SnGeSi14 in P-4m2; DFT (PBEsol); V/N: 21.0 Å³ per atom
β-tin Si in I41/amd; WC; V/N: 15.1 Å³ per atom [lab value: Si (Fd-3m): volume = 20.02 Å³/atom (diffraction)]
SnGe5 in C2/m, -1% biaxial strain in the (001) plane; DFT (PBE); V/N: 25.5 Å³ per atom
HfSiO4 in Cmmm; vdW-DF-cx; V/N: 10.3 Å³ per atom [lab value: HfSiO4 (I41/amd): volume = 10.73 Å³/atom (diffraction)]
InNaO in P4/mmm; revPBE; V/N: 18.5 Å³ per atom
Heusler TiCo2Sn in Fm-3m; DFT (PBE); V/N: 14.1 Å³ per atom [lab value: volume = 14.02 Å³/atom (diffraction)]
CaCdO2 in P4/mmm; DFT (PBEsol); V/N: 14.3 Å³ per atom
ScCuOS in Pmm2; optB88-vdW; V/N: 14.9 Å³ per atom
TiMoN2 in P4/mmm; DFT (PBEsol); V/N: 9.6 Å³ per atom
PbMg3S4 in R3m, at 3 GPa; DFT (PBEsol); V/N: 23.7 Å³ per atom
Ga4P2AsSb in Pmm2, -2% biaxial strain in the (100) plane; SevenNet-0+D3(BJ) (machine-learned potential); V/N: 22.0 Å³ per atom
Bi2CTe in Cm; SevenNet-l3i5 (machine-learned potential); V/N: 25.0 Å³ per atom